Formula	Symmetry	Case	experiment	Method	Remark	Calculated bandgap [eV]
Mg2HfZr7Zn2	I4mm	-	-	rVV10	-	0.00
As2Te5	C2/m, no. 12	-	-	optB86b-vdW	-	0.00
Bi2Ca3Se6	R-3m, no. 166	-	-	HSE06	-	1.51
C2F2InO6Rb5	Pm, no. 6	-	-	HISS+SOC	-	4.69
magnesite (MgCO3)	R-3c	-4.5% uniaxial strain along [1-100]	-	GLLB-SC	-	8.38
AgCuZn	I4mm, no. 107	-	-	SOGGA11	doubtful: it relaxed to a cell whose proportions differ from the given one's by over 8%	0.00
Ba2MnO2P2Zn2	I4/mmm, no. 139	constrained to the Ba2MnZn2As2O2 lattice	-	PBEsol+DMFT	-	0.62
ordered Al0.25In0.75P	P-43m, no. 215	under uniaxial strain of -3% in the [111] direction, other dimensions fixed	Al0.25In0.75P (alloy, P63mc): band gap = 2.05 eV (nanostructure, 300 K, cathodoluminescence)	PBEsol	-	1.23
HfS6TiZr	P3m1, no. 156	-	-	DD-r2SCANH	-	1.21
PbSSeSn	C2/m, no. 12	-	-	HSE06	-	0.23
HfZr4TaN6	P3m1	-	-	HSE06	-	0.00
Ga3Bi3Te4Se2	P-1	-	-	GW (G₀W₀@HSE06)	-	0.20